When BaSrTi2O6 [Amm2] (+2.4% shear strain between [010] and [001]) is calculated with PBE (remark: doubtful), the hole mass (harmonic mean over directions) is 1.248 m_e.

When LiNbO3 (hexagonal, R3c) is measured, the formation enthalpy is -1365.2 kJ/mol (298 K). We ran PBE on LN [C2/m, #12] and found that its formation energy is -2.58 eV/atom.

When a 2D sheet of molybdic oxide is calculated with HSE06@PBE, the calculated smallest direct gap is 4.162 eV.

When WC-type NbN [P-6m2] is calculated with revPBE, the density of states within about 0.2 eV of the Fermi level is 0.114 states/eV per atom.

We ran LDA on Sb3B5N8 [P3m1, #156] (at the lattice parameters of Al3B5N8) and found that its density of states within about 0.4 eV of the Fermi level is 0.138 states/eV per atom.

When half-Heusler NbCoSb [F-43m] is calculated with vdW-DF2, the volume is 19.5 Å³/atom.

When CrReO4 [Immm, #71] (under uniaxial strain of +0.75% in the [001] direction) is calculated with PBE, the lattice constant a is 5.643 Å, the lattice constant b is 6.567 Å, the lattice constant c is 6.856 Å, the density is 7.902 g/cm³, the mean distance to the nearest neighbour is 1.934 Å and the shortest distance from Cr to its first shell of neighbours is 1.897 Å.

We ran PBE on Nb2WMo [Pmm2] (at 16 GPa) and found that its longest distance from W to its first shell of neighbours is 2.762 Å and its change in volume is -6.089 %.

We ran PBEsol on BiNaSe2 [R3m, #160] (at the lattice parameters of CuBiSe2) and found that its mean distance to the nearest neighbour is 2.502 Å and its mean distance from the Na site to its 4 nearest neighbours is 2.484 Å.

When unstrained GaInO3 (β-Ga2O3 type, C2/m) is measured, the band gap is 3.3 eV (approximate). We ran HSE06@PBE on GaInO3 [R-3, #148] (ε_biax = +1.2% in the (0001) plane) and found that its calculated smallest direct gap is 3.358 eV.

When Sb2S3 (Pnma) is measured, the volume is 24.37 Å³/atom (diffraction). We ran PBE+D3(BJ) on antimony(III) sulfide [R-3m, #166] and found that its volume is 23.6 Å³/atom.

When Mo3TaS5Se3 [P3m1, #156] (ε_biax = +3% in the (0001) plane) is calculated with HSE06, the net magnetic moment is 0.00 μB/atom.

We ran PBE on SiGe7 [Amm2] (-1% uniaxial strain along [010]) and found that its lattice constant a is 4.057 Å, its lattice constant b is 8.028 Å, its lattice constant c is 11.47 Å, its density is 4.769 g/cm³, its mean distance to the nearest neighbour is 2.458 Å and its shortest distance from Ge to its first shell of neighbours is 2.439 Å.

When Zn5Mg3S4Se4 [Pm, #6] (under uniaxial strain of -1.5% in the [010] direction) is calculated with MACE-MPA-0 (machine-learned potential), the volume is 23.0 Å³/atom.

We ran PBE on Mo3WNbTa3 [Cmm2, #35] and found that its longest distance from Nb to its first shell of neighbours is 2.825 Å.

When GeSiC2 [P-6m2] (+0.75% biaxial strain in the (0001) plane) is calculated with LDA, the energy relative to the unstrained cell is 3.360 meV/atom and the mean in-plane stress, positive in tension is 5.040 GPa.